Calculated properties

- NiAs-type IrSn: DFT-HSE06 atomic volume 19 Å3/atom [measured: volume 19.05 Å³/atom (diffraction)]
- orthorhombic PbZn₂O₃ (space group Immm): HSEsol atomic volume 12 Å3/atom
- W5MoN6 (space group P3m1), +1% biaxial strain in the (0001) plane: DFT-r2SCAN atomic volume 12 Å3/atom
- caesium silver bismuth bromide double perovskite, +3% biaxial strain in the (111) plane: DFT-PBEsol atomic volume 36 Å3/atom
- tetragonal Y₅Cu₄Ga (space group P4/mmm), at 4 GPa: DFT-r2SCAN atomic volume 20 Å3/atom
- Al3NbMo4 (space group P4/mmm): DFT-r2SCAN atomic volume 16 Å3/atom
- hexagonal Sb₃Se₄ (space group P6₃/m): DFT-HSE06 atomic volume 28 Å3/atom
- monoclinic Ge₃PbC₄ (space group Pm): DFT-r2SCAN atomic volume 15 Å3/atom
- tetragonal In₄AlP₃Bi₂ (space group I4̄m2): vdW-DF2 atomic volume 33 Å3/atom
- orthorhombic C₂Cl₄N₃P (space group Cmcm), at 1.5 GPa: r2SCAN+rVV10 atomic volume 17 Å3/atom
- trigonal KMnVF₆ (space group P312), -1% biaxial strain in the (0001) plane: CHGNet 0.3.0 (machine-learned potential) atomic volume 17 Å3/atom
- monoclinic purple tungsten oxide (space group P2/m), +1.5% biaxial strain in the (001) plane: DFT-HSE06 (remark: doubtful: the cell isn't fully relaxed) atomic volume 13 Å3/atom [measured: unstrained W18O49 (P2/m): volume 13.16 Å³/atom (diffraction)]